Simulation summary

compound & symmetry & system & functional & remark & result & experiment \\
\hline
Mo2SSe3 & Cm & at 0.5 GPa & r2SCAN+rVV10 & - & a-axis length 11.76 Å; lattice constant b 6.513 Å; c 8.633 Å; density ρ 6.211 g/cm^3; average nearest-neighbor distance ⟨d$_{NN}$⟩ 2.481 Å; minimum first-shell coordination distance d$_{min}$ of Se 2.490 Å & - \\
tetragonal BaCu$_{2}$S$_{2}$ & - & - & PBEsol & - & lowest ω$_{opt}$(Γ) (< 0 if imaginary) 75.84 cm⁻¹ & - \\
trigonal CdGeTeO$_{6}$ & P$\bar{3}$1m, #162 & - & r2SCAN+D3(BJ) & - & mean atomic volume 12 A^3/atom & - \\
orthorhombic LiCoN & Pmn2$_{1}$, #31 & - & PBEsol+DMFT & - & largest lasting magnetic moment of any d shell in the paramagnetic regime 0.220 Bohr magnetons; largest unscreened (instantaneous) d-shell local moment 1.554 Bohr magnetons; m*/m$_{band}$ 1.431 & - \\
ScGaInYN4 & Pm & - & HSE06 & - & theoretical min. direct gap 2.936 eV & - \\
Ba2ZrGeO6 & P4/mmm & - & G0W0+BSE & - & optical reflectance for 589 nm light 12.38 %; RI at 589 nm 2.086 & - \\
ScSbSe3 & P21/m & +1.6% biaxial strain in the (001) plane & rVV10 & - & mean atomic volume 28 A^3/atom & - \\
tetragonal FeRh$_{2}$In & P4/mmm, #123 & P4/mmm ordering, 67% unlike pairs & PBEsol & - & density ρ 10.65 g/cm^3; average nearest-neighbor distance ⟨d$_{NN}$⟩ 2.672 Å & - \\
monoclinic SrO$_{6}$Br$_{2}$ & C2/c, #15 & - & HSE06 & - & compression modulus 28 GPa & - \\
MoMnCo6 & P-6m2 & - & MACE-MPA-0 (machine-learned potential) & - & compression modulus 180 GPa & - \\
rhombohedral Pd$_{3}$In$_{2}$Sn$_{3}$ & R$\bar{3}$m, #166 & pressure: 10 GPa & r2SCAN & - & density of states N(E) averaged over approximately E$_{F}$ ± 0.2 eV 0.335 states/eV per atom & - \\
tetragonal ordered Sn$_{0.125}$Si$_{0.875}$ & P$\bar{4}$m2, #115 & - & PBE0@PBE & - & theoretical band gap 1.4 eV & - \\
cubic AuSnSb & F$\bar{4}$3m, #216 & - & PBEsol & - & E$_{f}$ -0.1 eV/atom & - \\
orthorhombic LaCoAl$_{4}$ & Cmcm, #63 & - & PBEsol & - & mean atomic volume 18 A^3/atom & LaCoAl4 (Pmma): volume 18.40 Å³/atom (diffraction) \\
rhombohedral W$_{2}$GaC & R3m, #160 & - & PBEsol & without LO-TO splitting & highest optical phonon frequency at Γ 691 cm⁻¹ & - \\
rhombohedral B$_{6}$Sb & R$\bar{3}$m, #166 & - & PET-OMAD-S (machine-learned potential) & - & compression modulus 156 GPa & - \\
rhombohedral ordered Cd$_{0.25}$Zn$_{0.75}$O & R$\bar{3}$m, #166 & ε$_{biax}$ = -2% in the (0001) plane & r2SCAN & - & strain component in the direction normal to (0001) 1.683 % & - \\
tetragonal WCo$_{2}$Ni & P4/mmm, #123 & +1.2% uniaxial strain parallel to [001] & r2SCAN+rVV10 & doubtful: the average over energy may be far from the value at the Fermi level itself, and can even change the other way & density of states N(E) averaged over approximately E$_{F}$ ± 0.2 eV 0.521 states/eV per atom & - \\
hexagonal Y$_{3}$Co$_{2}$In$_{4}$ & P$\bar{6}$, #174 & - & r2SCAN & - & a-axis length 7.807 Å; c 3.654 Å; density ρ 7.265 g/cm^3; average nearest-neighbor distance ⟨d$_{NN}$⟩ 2.769 Å & - \\
monoclinic CoNi$_{2}$Se$_{4}$ & C2/m, #12 & ε$_{biax}$ = +0.5% in the (010) plane & r2SCAN & - & mean atomic volume 16 A^3/atom & - \\
tetragonal Ti$_{2}$Cr & I4/mmm, #139 & ε$_{biax}$ = +1.5% in the (001) plane & LDA (VWN) & - & density of states N(E) averaged over approximately E$_{F}$ ± 0.2 eV 1.810 states/eV per atom; mean Fermi speed 2.306 10⁵ m/s & - \\
orthorhombic ordered InP$_{0.2}$As$_{0.8}$ & Imm2, #44 & - & MACE-MPA-0 (machine-learned potential) & - & Hill-averaged shear modulus G$_{H}$ 22.25 GPa; E$_{Hill}$ 58.94 GPa; ν$_{H}$ 0.325; Vickers hardness (empirical model) 3.359 GPa; longitudinal sound speed in the polycrystalline material 4.069 km s⁻¹; polycrystalline shear wave velocity 2.073 km s⁻¹ & - \\
BaAl2ZrO6 & R32 & at 12 GPa & LDA & - & theoretical min. direct gap 3.023 eV & - \\
cubic HfCu$_{4}$Zn & F$\bar{4}$3m, #216 & -1% uniaxial strain parallel to [110] & MS-PBEl & - & density of states N(E) averaged over approximately E$_{F}$ ± 0.2 eV 0.183 states/eV per atom & - \\
monoclinic Ca$_{4}$Ni$_{4}$Al & C2/m, #12 & ε$_{biax}$ = +1.5% in the (010) plane & HISS & doubtful & density of states N(E) averaged over approximately E$_{F}$ ± 0.2 eV 0.369 states/eV per atom & - \\
rhombohedral Na$_{4}$BaAs$_{2}$ & R$\bar{3}$m, #166 & ε$_{biax}$ = +2% in the (10$\bar{1}$0) plane & HSE06 & - & mean atomic volume 28 A^3/atom & - \\
orthorhombic ordered Hf$_{0.75}$Zr$_{0.25}$O$_{2}$ & Amm2, #38 & ε$_{biax}$ = +2% in the (001) plane & PET-MAD-S 1.6 (machine-learned potential) & - & E$_{strain}$ 16.14 meV atom⁻¹; mean in-plane stress σ$_{∥}$ (positive = tensile) 11.27 GPa & - \\
tetragonal BaCuPSe$_{4}$ & I$\bar{4}$, #82 & - & SevenNet-l3i5 (machine-learned potential) & - & mean atomic volume 31 A^3/atom & - \\
trigonal Mo$_{2}$CrRuN$_{4}$ & P$\bar{3}$m1, #164 & - & optB88-vdW & - & density of states N(E) averaged over approximately E$_{F}$ ± 0.2 eV 0.751 states/eV per atom & - \\
orthorhombic Rh$_{2}$NiPtAl$_{4}$ & Amm2, #38 & pressure: 10 GPa & HSE06 & doubtful: the average over energy may be far from the value at the Fermi level itself, and can even change the other way & density of states N(E) averaged over approximately E$_{F}$ ± 0.2 eV 0.262 states/eV per atom & - \\
tetragonal Ga$_{4}$SnSb$_{2}$Se & I$\bar{4}$2m, #121 & - & vdW-DF-C09 & - & theoretical band gap 0.0 eV & - \\
orthorhombic Rb$_{2}$CuAgHfTe$_{4}$ & C222, #21 & pressure: 2 GPa & SCAN0 & - & theoretical min. direct gap 3.144 eV & - \\